Formula & Symmetry & Case & Theory & Remark & Result & observed \\
\hline
MnV2O5 & Cmcm & - & r²SCAN & - & bulk modulus 109 GPa & - \\
TiW7 & P4/mmm & - & isotropic Eliashberg theory in r2SCAN & - & superconducting temperature by isotropic Eliashberg theory 0.0 K & - \\
wurtzite InSb & P63mc & (10-10) surface & r2SCAN+rVV10 & - & surface energy 0.5 J/m2 & - \\
AgV2O6 & P-1 & - & r2SCAN+U & - & volume 12 Å³/atom & - \\
InAl3N4 & Cm & - & HSE06 with spin-orbit coupling where it matters, averaged at 300 K, over all directions & - & mean hole mass in HSE06 1.48 mₑ & - \\
lithium zirconium nitride & P-3m1 & - & r²SCAN & - & electronic permittivity 6.81; lowest optical vibration at Γ 199 cm⁻¹; highest vibration at Γ, with the longitudinal shift 693 cm⁻¹; mean frequency of the polar vibrations 220 cm⁻¹ & - \\
Ca3SnF2 & Pnma & temperature: 600, bands: hse06, carriers: holes, doping: 19 & perturbation theory (r2SCAN) & - & electronic permittivity, as AMSET was given it 9.1 & - \\
pyrite-type magnesium ditelluride & Pa-3 & - & HSE & - & volume 29 Å³/atom & volume 28.89 Å³/atom (diffraction) \\
alpha-RbN3 & I4/mcm & - & r2SCANh & - & volume 19 Å³/atom & - \\
Zn3MnSe4 & P-43m & - & r²SCAN & - & shear modulus 25 GPa; Young's modulus 66 GPa & - \\
Sb3Te2S2 & C2/m & (001) surface & r2SCAN+rVV10 & perhaps lowered by a distortion & surface energy 0.2 J/m2 & - \\
Y4Bi3Te & I4/mmm & - & r²SCAN & - & lowest plasma frequency of any direction 3.32 eV; highest plasma frequency of any direction 3.39 eV; plasma frequency along a 3.39 eV; plasma frequency along b 3.39 eV; plasma frequency along c 3.32 eV; root-mean-square Fermi velocity 7.21 10⁵ m/s & - \\